First-principles data

| formula | space group | case | experiment | method | remark | result |
|---|---|---|---|---|---|---|
| ScInMnSe3 | #63 | (110) facet, 11.1 Å film | - | r2SCAN meta-GGA | not the ground state; doubtful: it includes the strain energy of another functional's geometry | surface energy per unit area 0.43 J/m2 |
| Zr3NbGa2C2 | #156 | (11-20) facet, 6.5 Å film | - | r2SCAN+D3(BJ)+SOC | - | density of states within about 0.2 eV of the Fermi energy 0.587 states/eV per atom |
| Rb2InBiI6 | Fm-3m | - | - | PET-OMat-S (machine-learned potential) | - | atomic volume 51.6 Å³ per atom |
| MoCo5 | #189 | (10-10) facet, 3.8 Å film | - | vdW-DF2 | - | density of states within about 0.2 eV of the Fermi energy 1.778 states/eV per atom; spin polarization near the Fermi level -39.64 %; maximum local spin moment 1.374 Bohr magnetons |
| CdHg3Zn2Te6 | Pm | - | - | HSE06 hybrid DFT | - | theoretical widest DOS gap near the Fermi level E_F 0.725 eV; theoretical energy gap between occupied and unoccupied states 0.725 eV |
| MgGePAs | #24 | - | - | GLLB-SC | - | hole effective mass m_h* harmonically averaged over directions 0.291 mₑ |
| InAlSe2 | #2 | - | - | DFT (PBEsol) | - | enthalpy of formation -0.63 eV per atom |
| VSiGe | #153 | - | - | PET-MAD-S 1.6 (machine-learned potential) | - | mixing energy relative to VSi2 and VGe2 in the P6222 structure 32.97 meV atom⁻¹ |
| PdZn5 | Amm2 | (010) surface, 5.6 Å film | - | r2SCAN meta-GGA | doubtful | density of states within about 0.2 eV of the Fermi energy 0.383 states/eV per atom |
| TaPd2Au | #69 | - | - | r2SCAN meta-GGA | - | bulk modulus B 222 GPa |
| Ta3NiS6 | P6322 | - | - | HSE06 hybrid DFT | - | density of states within about 0.4 eV of the Fermi energy 0.244 states/eV per atom; spin polarization near the Fermi level 22.07 %; maximum local spin moment 1.449 Bohr magnetons |
| LiCeCu2P2 | P-3m1 | (11-20) surface, 7.9 Å film | - | DFT (PBEsol) | - | spin polarization near the Fermi level 85.14 %; maximum local spin moment 0.880 Bohr magnetons |
| LaRh3Ga2 | P6/mmm | - | - | r2SCAN meta-GGA | - | a-axis lattice constant 5.641 angstrom; c lattice constant 3.807 angstrom |
| BaPd4Ge4 | I4/m | (001) surface, 4.8 Å film | - | r2SCAN meta-GGA | - | work function 4.66 eV |
| delafossite CuGaO2 | #166 | S at the O position (S_O), 3.12% S | undoped CuGaO2 (R-3m): band gap = 2.55 eV (powder, optical absorption) | HSE06 hybrid DFT | - | theoretical widest DOS gap near the Fermi level E_F 2.410 eV; theoretical energy gap between occupied and unoccupied states 2.410 eV |
| Mg3NbIr4 | P4/mmm | Pb substituting for Mg (site 3 of 3), 1 in 12 | - | HSE06 hybrid DFT | - | density of states within about 0.4 eV of the Fermi energy 0.144 states/eV per atom |